According to PET-OMat-S (machine-learned potential), Ag17 La2 (R-3m) has an average volume per atom of 20.4 Å^3/atom.

At the MACE-MPA-0 (machine-learned potential) level, LiTaO3 (lithium tantalate) (Pnma) shows an average volume per atom of 10.9 Å^3/atom. Measurements on LiTaO3 (R3c) find a volume of 10.56 Å³/atom (diffraction).

At the PBE+D3(BJ) level, AgSbF2Br2 (Pmn21) shows an average volume per atom of 21.7 Å^3/atom.

At the r²SCAN level, ordered Hf0.5Ti0.5O2 (Cm) (+2% biaxial strain in the (010) plane) shows an average volume per atom of 13.5 Å^3/atom.

According to PBE, Na4SnO4 (sodium orthostannate) (P-1) (+2% uniaxial strain along [001]) has an average volume per atom of 15.7 Å^3/atom. In experiments on unstrained Na4SnO4 (P-1), the volume is 15.05 Å³/atom (293 K, diffraction).

According to PW91, Hf1 O5 W1 (I4mm) (at 3 GPa) has an average volume per atom of 19.2 Å^3/atom.

At the SevenNet-l3i5+D3(BJ) (machine-learned potential) level, LaScO3 (lanthanum scandate) (P3m1) (at 2 GPa) shows an average volume per atom of 13.6 Å^3/atom. Measurements on LaScO3 (Pnma) at ambient pressure find a volume of 13.31 Å³/atom (diffraction).

According to PBE, Cd8S2Se3Te3 (Pmm2) has an average volume per atom of 27.0 Å^3/atom.

At the r²SCAN+D4 level, AcCl3 (actinium trichloride) (P6_3/m) shows an average volume per atom of 28.6 Å^3/atom. As measured, AcCl3 (P63/m) has a volume of 28.74 Å³/atom (diffraction).

According to PBEsol, Hf1 O7 Ti1 Y2 (Cm) (+1% biaxial strain in the (100) plane) has an average volume per atom of 15.4 Å^3/atom.

According to PBEsol, Cs2PbClF6 (Fm-3m) has an average volume per atom of 22.4 Å^3/atom.

At the GFN1-xTB (tight binding) level, ordered W0.75Mo0.25S2 (P-6m2) shows an average volume per atom of 17.1 Å^3/atom.

According to PET-OMat-S (machine-learned potential), Ge1 S2 Sb2 Te2 (Imm2) has an average volume per atom of 29.2 Å^3/atom.

According to SevenNet-0 (machine-learned potential), ordered PbHf0.5Zr0.5O3 (R3m) has an average volume per atom of 15.0 Å^3/atom.

At the PET-OMAD-S (machine-learned potential) level, ordered Hf0.5Zr0.5O2 (P-4m2) (+2.4% biaxial strain in the (001) plane) shows an average volume per atom of 11.4 Å^3/atom.

At the PBEsol level, C1 P4 Zr4 (I4/mmm) shows an average volume per atom of 23.6 Å^3/atom.